- HfGe2 in Cmcm, No. 63, uniaxially strained by -1.5% along [100]: GGA-PBEsol density of states within about 0.2 eV of the Fermi energy 0.278 states/eV per atom, energy relative to the unstrained structure 2.000 meV atom⁻¹, σ (uniaxial, tension positive) -2.357 GPa
- Be3HgZn3S7 in R3m: r²SCAN heat of formation -0.89 eV per atom
- MnRu2Ga in R-3m, No. 166, +1.5% isotropic strain within the (10-10) plane: r²SCAN density of states within about 0.4 eV of the Fermi energy 0.570 states/eV per atom, largest local spin magnetic moment μ_spin 3.155 μ_B, energy relative to the unstrained structure 8.310 meV atom⁻¹, mean in-plane stress σ_∥ (positive = tensile) 6.443 GPa
- Ba2BiTaO6 in C2/m, +0.75% uniaxial strain along [001]: CAM-B3LYP computed E_g^dir 6.438 eV, median energy of optical excitations 11.49 eV; vs lab value: Ba2BiTaO6 (R-3): band gap = 3.2 eV (film, 40 nm, optical absorption)
- Ta3Co7RuAl in P3m1, No. 156: PBEsol+DMFT highest long-lived on-site d-electron moment in the paramagnetic (PM) phase 0.327 μ_B, instantaneous d-shell moment (maximum over sites) 1.509 μ_B, mass enhancement m*/m 1.455
- Mg6GaAl in P4/mmm: OFR2 computed band gap 0.00 eV
- Na2AgTlF6 in R3, No. 146, pressure: 7.5 GPa: HSE m_e* 0.59 m_e
- Y2O3 in R-3c, No. 167: GGA-PBEsol energy relative to the Ia-3 phase 50.56 meV atom⁻¹
- CS2 in P42/mnm, No. 136, +0.75% isotropic strain within the (001) plane: PET-OMAD-S+D3(BJ) (machine-learned potential) (remark: doubtful: it relaxed to a cell whose proportions differ from the given one's by over 8%) energy relative to the unstrained structure 0.284 meV atom⁻¹, mean in-plane stress σ_∥ (positive = tensile) 0.164 GPa
- Cd5ZnS5Te in P3m1: HSE heat of formation -0.70 eV per atom
- Ni8N in Fm-3m, No. 225, uniaxially strained by +1% along [001]: DFT-LDA computed band gap 0.00 eV
- K3Ag3SbAs in R3m: HSE photon energy at which the absorption coefficient reaches 10 μm⁻¹ 2.268 eV, reflectance at 589 nm 30.39 %, RI at 589 nm 3.425, k at 589 nm 0.317, RI at 193 nm 0.928, k at 193 nm 1.207
- Cd5OTe4 in I-4m2, No. 119, pressure: 1.5 GPa: AK13 hole effective mass (harmonic mean over directions) 1.052 m_e
- MgSc2N in P63/mmc, No. 194: RPA@r²SCAN heat of formation -0.99 eV per atom
- VCd12 in Im-3, No. 204: PET-OMat-S (machine-learned potential) polycrystalline longitudinal elastic wave velocity v_l 2.696 km/s, transverse wave speed c_T in a polycrystalline solid 1.078 km/s, Debye characteristic temperature from elastic data 128.5 K
- Ta2NbMo6 in C2/m: r²SCAN volume 16.3 Å^3/atom
- Cs2TiClBr5 in I4mm, No. 107, using the Cs2HfClBr5 cell parameters: TPSSh computed band gap 2.52 eV
- RuNi3Pt2 in P3m1, No. 156, using the RuNi3Cu2 cell parameters: r²SCAN density of states within about 0.2 eV of the Fermi energy 1.053 states/eV per atom, near-E_F spin polarization -40.85 %, largest local spin magnetic moment μ_spin 0.782 μ_B
- C10H8Cl2AgI2N2 in P-1, No. 2, -1.2% isotropic strain within the (001) plane: r²SCAN+D3(BJ)-ATM volume 13.6 Å^3/atom
- ordered Mg0.4Hg0.2Zn0.4S in I-4m2, No. 119: r²SCAN+D4 hole effective mass (harmonic mean over directions) 0.635 m_e
- BiNbO4 in I41/a: r²SCAN hole effective mass (harmonic mean over directions) 1.268 m_e
- Y3Rh2ZnIn3 in P-62m, No. 189: r²SCAN heat of formation -0.74 eV per atom
- Mo3Pt5 in Pmm2, No. 25, uniaxially strained by +3.6% along [100]: SG4 computed band gap 0.00 eV
- MgZn3S2Te2 in R3m: GGA-PBEsol hole effective mass (harmonic mean over directions) 0.301 m_e